Crystal	Symmetry	System	Theory	Remark	Volume [A^3/atom]	experiment
ilmenite (FeO3Ti)	-	under uniaxial strain of +1% in the [0001] direction	PBEsol	-	10.2	unstrained FeO3Ti (R-3): volume = 10.53 Å³/atom (diffraction)
FeLaO6Sb2	R3	-	PET-OMat-S (machine-learned potential)	doubtful: it relaxed to a cell whose proportions differ from the given one's by over 8%	17.6	-
AlGaSe3	C2/m	-	PET-MAD-S 1.6 (machine-learned potential)	-	22.5	-
BP	P63/mmc	-	rVV10	-	16.6	BP (F-43m): volume = 11.77 Å³/atom (diffraction)